DFT results

Al1 As1 In2 Sb4 (#6) by TM -> volume 31.7 Å3/atom
Al2 Ga1 In1 O6 (#160) by DFT (PBEsol) -> volume 10.3 Å3/atom
Hf2 S2 Se4 Ti1 (#156), -1.5% (0001) biaxial strain by rVV10 -> volume 23.2 Å3/atom
titanium arsenide (TiAs) (#187), -1% (0001) biaxial strain by AM05 -> volume 16.7 Å3/atom
Ag2 As1 Cu4 P1 S8 (#6) by DFT (r2SCAN) -> volume 19.0 Å3/atom
NiIn2 (Fm-3m), -1% biaxial strain in the (001) plane by vdW-DF3-opt1 -> volume 19.0 Å3/atom
Al1 Zn3 (#12), +1% (010) biaxial strain by HISS (remark: doubtful: the k-mesh, or the interpolation on it, may be too coarse) -> volume 15.5 Å3/atom
Cu2Br3Cl (Pm) by rVV10 -> volume 24.7 Å3/atom
Be1 Hg1 Mg1 Se3 (#44) by DFT (r2SCAN) -> volume 23.9 Å3/atom
Ge1 Si4 (#44) by PET-OMat-S (machine-learned potential) -> volume 21.0 Å3/atom
anti-CdI2-type dititanium oxide (#164), uniaxially strained by +1% along [1-100] by DFT (r2SCAN) -> volume 12.2 Å3/atom
MnCo2Sn (Fm-3m), -3% uniaxial strain along [110] by hybrid DFT (HSE06) (remark: doubtful) -> volume 14.7 Å3/atom; vs experiment: unstrained MnCo2Sn (Fm-3m): volume 13.57 Å³/atom (diffraction)
O6 Pb1 Sn1 Sr2 (#14), under 8 GPa pressure by hybrid DFT (HSE06) -> volume 13.2 Å3/atom
Cl1 O1 Tl3 (#12) by rVV10 -> volume 26.1 Å3/atom
Hf2MoAu (Fm-3m) by DFT-LDA -> volume 17.6 Å3/atom
ramsdellite titanium dioxide by hybrid DFT (HSE06) -> volume 11.4 Å3/atom; vs experiment: volume 11.43 Å³/atom (diffraction)
Au1 Sr1 (#166) by DFT (r2SCAN) -> volume 36.2 Å3/atom; vs experiment: Au1 Sr1 (P21/m): volume 29.10 Å³/atom (diffraction)
In1 N1 O1 Zn1 (#26) by HISS+SOC -> volume 13.4 Å3/atom
AlGa3PAsSb2 (Pm) by DFT (PBEsol) -> volume 24.9 Å3/atom
Ta2VPt (P4/mmm) by DFT-LDA -> volume 15.4 Å3/atom
Cl2 F4 Rb2 Ti1 (#12) by optB86b-vdW (remark: doubtful: it relaxed to a cell whose proportions differ from the given one's by over 8%) -> volume 20.5 Å3/atom
Al1 Cu6 Ga1 (#187) by SCAN+rVV10 -> volume 11.8 Å3/atom
NiCoO2 (R-3m) by DFT (PBEsol) -> volume 9.3 Å3/atom
GeSi4C5 (R3m) by DFT (PBEsol) -> volume 10.6 Å3/atom
carbon dioxide (CO2) (#119) by DFT (r2SCAN) -> volume 8.0 Å3/atom; vs experiment: CO2 (Pa-3): volume 14.82 Å³/atom (150 K, diffraction)
Au1 Ca1 Ga1 Pd1 (#160) by r2SCAN+SOC -> volume 20.8 Å3/atom
Ba1 Bi1 Ca1 H1 (#187) by LAK -> volume 30.7 Å3/atom
Al4 As1 In1 P1 Sb3 (#8) by DFT-LDA -> volume 26.1 Å3/atom
B1 Ga1 P2 (#115), uniaxially strained by -0.8% along [100] by DFT-LDA -> volume 15.3 Å3/atom
Bi1 O1 S1 (#139) by optB88-vdW -> volume 19.7 Å3/atom
Ag1 S2 Y1 (#113) by PET-MAD-S 1.6 (machine-learned potential) -> volume 21.9 Å3/atom
C1 Ge1 Si2 (#25) by vdW-DF -> volume 16.7 Å3/atom